Calculated properties

When the (110) surface of Na3BrI2 (I4/mmm) (6.3 Å film) is calculated with r2SCAN, the electron affinity (EA) is 1.73 eV.

When a neutral Sn vacancy defect (v_Sn) in distrontium stannate (Pbam) (28-site supercell) is calculated with evGW@r²SCAN (remark: doubtful), the calculated widest band gap in the vicinity of the Fermi level is 2.343 eV. As measured, undoped Sr2SnO4 (Cmce) has an optical gap of 4.6 eV (roughly, at an unstated temperature, by optical absorption).